Simulation summary

Measurements on GaTaO4 (P2/c) find a band gap of 4.61 eV (powder, diffuse reflectance). gallium tantalate (GaTaO4) (#109) was studied in DFT-r2SCAN, where its calculated band-gap energy equals 2.94 eV.